DFT results

Within PBE0@PBE, ordered WSe1.75S0.25 [Cm] (-3% biaxial strain in the (001) plane) is found to have a theoretical band gap of 1.7 eV.
NaCl-type BaTe was studied in PBE0, where its theoretical band gap equals 3.1 eV.
Experimentally, Ga4As3P (alloy, F-43m) has a band gap of 1.72 eV (film, photoluminescence). Ga4As3P [Cm] (-2% biaxial strain in the (001) plane) was studied in HSE06@PBE, where its theoretical band gap equals 1.5 eV.
TaVC2 [P4/mmm] (on the lattice of TaVN2) was studied in WC, where its theoretical band gap equals 0.0 eV.
Within PBE, F14GeSiTl6 [Cmmm] (at 1.5 GPa) is found to have a theoretical band gap of 3.5 eV.
Ga8GdRu4 [I4/mmm] (+1.5% biaxial strain in the (001) plane) was studied in PBEsol, where its theoretical band gap equals 0.0 eV.
Experiment gives In0.5Ga0.5N (alloy, wurtzite, P63mc) a band gap of 1.75 eV (film, 295 K, optical absorption). Within PBEsol, ordered In0.5Ga0.5N [Cm] (-3% uniaxial strain along [001]) is found to have a theoretical band gap of 0.5 eV.
Experimentally, MgSe (zinc blende, F-43m) has a band gap of 4.05 eV (300 K). B1 MgSe was studied in GW (G0W0@PBE), where its theoretical band gap equals 3.0 eV.
When CrSb (P63/mmc) is measured, the band gap is 0 eV (a metal, no gap). Within PBE, NiAs-type CrSb (no spin) is found to have a theoretical band gap of 0.0 eV.
Within HSE06, FNiPSn [P4/mmm] (at 8 GPa) is found to have a theoretical band gap of 0.0 eV.
Cd6SeTe5 [P3m1] was studied in LDA, where its theoretical band gap equals 0.2 eV.
Within HSE06, GeN4O2PbSi2 [P1] is found to have a theoretical band gap of 2.9 eV.
Within HSEsol, cubic perovskite CsF3Mg is found to have a theoretical band gap of 9.0 eV.
LuO7Si2Y [C2] (+1.6% biaxial strain in the (001) plane) was studied in HSE06@PBE, where its theoretical band gap equals 6.3 eV.
In the lab, unstrained GeO4Zn2 (R-3) shows a band gap of 4.68 eV. Within HSE06@PBE, GeO4Zn2 [I-42d] (on the lattice of Zn2SiO4) is found to have a theoretical band gap of 4.0 eV.
Within PBE, KNbS3 [R3m] is found to have a theoretical band gap of 0.5 eV.
BaSb2O6 [P-31m] (-3.6% biaxial strain in the (11-20) plane) was studied in WC, where its theoretical band gap equals 3.0 eV.
Within rev-vdW-DF2, a nanosheet of NbS5SeW2 (-3% uniaxial strain along a shortest lattice vector) is found to have a theoretical band gap of 0.0 eV.
As measured, Si0.5Ge0.5 (alloy, amorphous) has an optical gap of 1.45 eV (film, hydrogenated a-Si,Ge:H, about 50 at.% Ge, glow discharge, Tauc plot). ordered Si0.5Ge0.5 [P-6m2] (-0.8% biaxial strain in the (0001) plane) was studied in PBE0, where its theoretical band gap equals 1.5 eV.
Ge3N8SiSn2 [C2/m] (+1.6% uniaxial strain along [100], other dimensions held) was studied in AM05, where its theoretical band gap equals 0.8 eV.
When C (Fd-3m) is measured, the band gap is 5.5 eV (diamond, 298 K). cubic diamond (C) was studied in HSE06, where its theoretical band gap equals 5.3 eV.
Ge2Te5Y2 [P-3m1] (P-3m1 order with 43% unlike pairs) was studied in optB88-vdW, where its theoretical band gap equals 0.0 eV.
Within LDA, GeSiTi [C2/m] (-1.2% biaxial strain in the (001) plane) is found to have a theoretical band gap of 0.0 eV.
Experiment gives RuSi (P213) a band gap of 0.26 eV (electrical transport). CsCl-type RuSi [Pm-3m] was studied in revPBE, where its theoretical band gap equals 0.0 eV.